Simulation summary

compound	symmetry	system	theory	result	measured
CsSnBSe3	P-1	-	r2SCAN+rVV10	net spin moment 0.0 μ_B/atom	-
CrF3Ir2MnO5	Pmn21	-	r2SCAN+U	K_0 181 GPa	-
AgO4S	C2/c	-	DFT-r2SCAN	net spin moment 0.0 μ_B/atom	-
La4O4Se3	Amm2	-	an optimally tuned hybrid with spin-orbit coupling	theoretical bandgap 2.5 eV	optical gap 1.9 eV (roughly, at an unstated temperature, by diffuse reflectance)
A15 AuZr3	Pm-3n	species: InSb	DFT-r2SCAN	energy given off on taking up solid InSb 2.31 eV per formula unit of InSb; first-step InSb uptake by mass 13.7 %	-
MgS8Sc4Tl2	P2/m	-	r2SCAN+rVV10	theoretical bandgap 1.3 eV	-
chalcopyrite AlCuTe2	-	-	an optimally tuned hybrid (PBE-based, with a spin-orbit correction)	excess of the minimum direct energy gap over E_g as predicted by the optimally tuned hybrid 0.02 eV	-
Mn2CoBe3	P63/mmc	-	DFT-r2SCAN	calculated density 5.50 g cm⁻³; energy of cohesion 3.98 eV per atom; D(E_F) 0.28 per eV per atom	-
La2O2Te	P-3m1	-	DFT-PBE	net spin moment 0.0 μ_B/atom	-
AlCrVO7	P1	-	r2SCAN+U	enthalpy of formation -2.2 eV per atom	-
LaO4Ta	C2/c	-	DFT-HSE06	cell volume per atom 14 Å³/atom	LaO4Ta (Cmc21): volume 13.61 Å³/atom (diffraction)
CsCuF4	P4/mmm	-	DFT-HSE06	site magnetic moment (max.) 1.26 μB; saturation magnetic polarisation J_s 0.00 T	-